{"formula": "ZnHf₄Se₈", "sg": "P3m1", "xc": "r2SCAN+rVV10", "V/N [Å³/atom]": 23.9}
{"formula": "Zr3TiPt4", "sg": "P1", "xc": "DFT (PBEsol)", "magnetic moment [μB per atom]": 0.00}
{"formula": "Ca2MgIrO6", "sg": "P21/c", "xc": "DFT (r2SCAN)", "ΔEf [eV per atom]": -2.33}
{"formula": "Mg3GaN", "sg": "Pm-3m", "xc": "phonons alone in PBEsol, at 300 K", "electronic mean free path ℓ at T = 300 K [nm]": 11.7}
{"formula": "GaAl3Sb4", "sg": "P-43m", "case": "temperature: 300", "xc": "Boltzmann equation in r2SCAN+rVV10", "direction-averaged lattice thermal conductivity κL at 300 K from dispersion-corrected r2SCAN [W/(m·K)]": 41.3, "lowest directional κL at 300 K (r2SCAN, phonon BTE) [W/(m·K)]": 41.28, "ratio of κL in the most conductive direction to that in the least conductive at 300 K (Boltzmann transport, r²SCAN)": 1.00, "mean relative spectral width of the phonon modes at 300 K from Boltzmann transport theory at the r²SCAN level [%]": 0.33, "proportion of κL due to wave-like phonon tunnelling at 300 K (Boltzmann equation, r2SCAN) [%]": 0.39}
{"formula": "KCaTa₂O₆", "sg": "Pmn2₁", "xc": "DFT (r2SCAN)", "magnetic moment [μB per atom]": 0.00}
{"formula": "gallium niobate", "sg": "I4₁md", "xc": "hybrid DFT (HSE06)", "ΔEf [eV per atom]": -2.37}
{"formula": "Ra3Bi4O12", "sg": "Im-3m", "xc": "DFT (r2SCAN)", "magnetic moment [μB per atom]": 0.00}
{"formula": "Ba₃LaZr₂Ti₂N₈", "sg": "Pm", "xc": "r2SCAN+rVV10", "incompressibility [GPa]": 126}
{"formula": "dysprosium vanadate", "sg": "I4₁/a", "xc": "DFT (r2SCAN)", "V/N [Å³/atom]": 11.8, "observed": "DyVO4 (I41/amd): volume 13.34 Å³/atom (diffraction)"}
{"formula": "calcium metagermanate", "sg": "R3̄", "xc": "hybrid DFT (HSE06)", "calculated lowest direct bandgap [eV]": 6.11, "bandgap calculated with spin–orbit coupling (SOC) [eV]": 5.74}
{"formula": "Li4WO5", "sg": "P-1", "xc": "r2SCAN+U", "G [GPa]": 61, "E [GPa]": 151}
{"formula": "CeTa₃S₆", "sg": "P6₃22", "xc": "DFT (r2SCAN)", "V/N [Å³/atom]": 21.1}
{"formula": "Li4PbTe3", "sg": "R-3m", "xc": "r2SCAN+rVV10", "magnetic moment [μB per atom]": 0.00}
{"formula": "AgHg₂GaS₄", "sg": "I4̄2m", "xc": "r2SCAN+rVV10", "ρ_calc [g/cm³]": 6.29, "ΔE vs. competing phases [meV per atom]": 24, "crystal binding energy relative to isolated atoms [eV per atom]": 2.91}
{"formula": "SrCaIn₄Sb₂As₂", "sg": "P2₁/m", "case": "(101̄) slab", "xc": "r2SCAN+rVV10", "surface energy σ [J/m²]": 0.62}
{"formula": "NaCaTi₂W₂Co₄GeAs₅", "sg": "Pm", "xc": "hybrid DFT (HSE06)", "calculated lowest direct bandgap [eV]": 0.85}
{"formula": "Lu₂ZrS₅", "sg": "Pnma", "xc": "vdW-DF-cx", "magnetic moment [μB per atom]": 0.00}
{"formula": "IrTa₃O₉", "sg": "P6₃22", "xc": "r2SCANh", "V/N [Å³/atom]": 11.5}
{"formula": "Ti₂CH₂", "sg": "P3̄m1", "xc": "r2SCAN+D4", "ρ_calc [g/cm³]": 4.43, "ΔE vs. competing phases [meV per atom]": -105, "total DOS at the Fermi energy [per eV per atom]": 0.17}
{"formula": "Gd₄Sc₄W₃MoO₂₄", "sg": "P1", "xc": "DFT (r2SCAN)", "ρ_calc [g/cm³]": 6.88, "ΔE vs. competing phases [meV per atom]": 0, "crystal binding energy relative to isolated atoms [eV per atom]": 6.83}
{"formula": "TlCu₂S₂", "sg": "I4/mmm", "xc": "DFT (r2SCAN)", "smallest principal value of the phonon-limited resistivity tensor at 300 K [micro-ohm cm]": 33.11, "ρ_max/ρ_min over crystal directions": 2.92, "ρph(77 K) from Ziman's formula with r2SCAN [micro-ohm cm]": 6.55, "r2SCAN phonon-limited TCR at 300 K [% per K]": 0.367, "electron transport lifetime τtr at 300 K (Drude model, r2SCAN) [fs]": 13.8, "plasma energy ħω_p (r2SCAN) [eV]": 2.89}
{"formula": "GaPF₆", "sg": "R3̄", "xc": "the Bethe-Salpeter equation (on r2SCAN's bands)", "S1 exciton binding energy (BSE) [eV]": 1.633, "energy of the first bright exciton relative to the lowest singlet exciton [meV]": 0.000, "energy of the first non-dark singlet exciton relative to the lowest singlet [meV]": 0.000, "total oscillator strength of the lowest bright exciton [per nm³]": 14.20, "oscillator strength f of the lowest-energy bright exciton, maximized over light polarization [per nm³]": 21.3, "ΔEST [meV]": 2572.5}
{"formula": "lithium iron arsenide", "sg": "I4̄m2", "case": "double counting: fixed, bands: r2scan, kelvin: 600, wavelength: 5000", "xc": "r2SCAN+DMFT at 600 K with no U on the anions and a fixed double counting, paramagnetic, from the conductivity under 0.5 eV", "plasma energy ħω_p from σ1(ω) below 0.5 eV in dynamical mean-field theory [eV]": 3.04}